[r2SCAN+rVV10] B2 CoAl (remark: without LO-TO splitting): maximum zone-center phonon frequency (no LO-TO splitting) = 355 cm^-1
[MACE-MPA-0+D3(BJ) (machine-learned potential)] WS2, freestanding sheet, uniaxial strain εyy = +2%, y in-plane and ⊥ shortest lattice vector: E_strain = 5.238 meV per atom, 2D uniaxial stress σ (positive in tension) = 2.854 N/m
[DFT-PBE] PbMo5Ge6 (P3m1, No. 156): atomic volume = 20 Å3/atom
[WC] beta-MoB (Cmcm): atomic volume = 10 Å3/atom [measured: MoB (I41/amd): volume = 10.23 Å³/atom (diffraction)]
[PET-OMAD-S (machine-learned potential)] IrPdGe2 (Pmc21): G_Hill = 58.31 GPa, E_VRH = 155.4 GPa
[MACE-MPA-0 (machine-learned potential)] KLaTi2O6 (Fm-3m): K0 = 182 GPa
[DFT (LDA)] AlGaPAs (Pm, No. 6): theoretical bandgap = 1.2 eV
[DFT-HSE06] Li2SbNbO6 (R3, No. 146): theoretical bandgap = 4.1 eV
[HSE06@PBE] LiMg6GaO8 (P4/mmm, No. 123): theoretical direct band gap = 4.562 eV
[DFT-PBEsol] calcite-type ScBO3, [0001]–[1-100] shear strain: +2.4%: E_strain = 1.393 meV per atom, shearing stress = 1.845 GPa
[DFT-PBEsol] TiCrN2 (R-3m), at 6 GPa: magnetization M = 0.5 μ_B/atom
[DFT-r2SCAN] SrTiO3 (P4mm, No. 99): theoretical direct band gap = 2.746 eV [measured: SrTiO3 (cubic perovskite, Pm-3m): smallest direct gap = 3.77 eV (single crystal, 300 K, spectroscopic ellipsometry)]
[GLLB-SC] GeSiO4 (Cmmm, No. 65): directional harmonic mean hole mass ⟨1/mh*⟩⁻¹ = 1.567 mₑ
[DFT-PBEsol] Hf3SnO8 (I2_12_12_1, No. 24): atomic volume = 14 Å3/atom
[GW (G₀W₀@PBEsol)] ScGaS3 (P3m1, No. 156), 1.5 GPa: theoretical direct band gap = 2.501 eV
[HSE06@PBE] In2AlGaO6 (R3, No. 146), 9 GPa: theoretical direct band gap = 4.073 eV
[PET-OMAD-S (machine-learned potential)] 3R-NbS2 (R3m, No. 160) (remark: doubtful: it includes the strain energy of another functional's geometry): formation energy per atom = -1.1 eV per atom [measured: NbS2 (phase not stated): formation enthalpy = -356 kJ/mol (298.15 K)]
[r2SCAN+D4] BiTeBr (Pnma): directional harmonic mean hole mass ⟨1/mh*⟩⁻¹ = 1.588 mₑ
[PBE+D3(BJ)] AlBNAs (P-6m2, No. 187): frequency of the lowest Γ-point optical mode (negative values denote imaginary frequencies) = -55.29 cm^-1
[DFT-PBEsol] FeCoNi2 (Fm-3m, No. 225): lattice parameter along the a axis = 5.563 angstrom, mass density = 8.959 g/cm³, mean nearest-neighbour (NN) spacing = 2.409 angstrom
[DFT (LDA)] ScInN2 (Pmn2_1, No. 31), +0.8% strain applied along the [001] axis: atomic volume = 15 Å3/atom
[rev-vdW-DF2] TaWTe4 (P-6m2), -1% biaxial strain in the (0001) plane: electronic DOS in a window of about ±0.2 eV centered on the Fermi energy = 0.587 states/eV per atom, E_strain = 2.510 meV per atom, avg. in-plane stress (+ = tension) = -1.489 GPa
[PBE+D3(BJ)] InSe, freestanding sheet: VBM depth below vacuum = 6.0 eV
[DFT-PBEsol] CdHfSi2O7 (C2): lattice parameter along the a axis = 6.787 angstrom, lattice constant b = 8.563 angstrom, c = 4.735 angstrom, mass density = 5.678 g/cm³, mean nearest-neighbour (NN) spacing = 1.723 angstrom, angle between the a and c axes of the conventional cell = 102.7 degrees
[LAK] CsW2Se6 (Fd-3m, No. 227) (remark: doubtful: it includes the strain energy of another functional's geometry): formation energy per atom = -0.2 eV per atom
[DFT-PBE] B2 RuSi, 6 GPa: lattice parameter along the a axis = 2.918 angstrom, mass density = 8.636 g/cm³, mean nearest-neighbour (NN) spacing = 2.527 angstrom, d_min(Si–first shell) = 2.527 angstrom, longest Si–neighbour distance in the first coordination sphere = 2.527 angstrom, change in cell volume = -2.228 % [measured: RuSi (CsCl type, Pm-3m) at ambient pressure: a = 2.909 Å; RuSi (β, B2, Pm-3m) at ambient pressure: density = 8.5 g/cm³]
[SevenNet-0+D3(BJ) (machine-learned potential)] MgCd2ZnO4 (P3m1, No. 156): K0 = 108 GPa
[r2SCANh] CaSrTi2O6 (Pmm2, No. 25): theoretical bandgap = 3.3 eV
[DFT-PBE] GaAl2 (I4/mmm, No. 139) (remark: without LO-TO splitting): maximum zone-center phonon frequency (no LO-TO splitting) = 272 cm^-1
[GFN1-xTB (tight binding)] GeSi5N8 (I-4, No. 82), +3% (100) biaxial strain: atomic volume = 11 Å3/atom
[DFT (LDA)] wurtzite GaSb (P63mc), +3.38% shear strain between [1-100] and [11-20] (remark: without LO-TO splitting): maximum zone-center phonon frequency (no LO-TO splitting) = 229 cm^-1 [measured: GaSb (F-43m): highest zone-centre phonon = 226 cm⁻¹ (by Raman scattering, on a bulk sample)]
[revTPSS] rock-salt VC (Fm-3m), at 3 GPa: electronic DOS in a window of about ±0.2 eV centered on the Fermi energy = 0.541 states/eV per atom, mean carrier speed at the Fermi energy = 4.846 10⁵ m/s